How well do first-principles methods describe cubic CsMgPO4·6H2O?

Volume
- calculated, DFT-r2SCAN: 10.06 Å³/atom
- expt.: 10.09 Å³/atom (295 K, diffraction)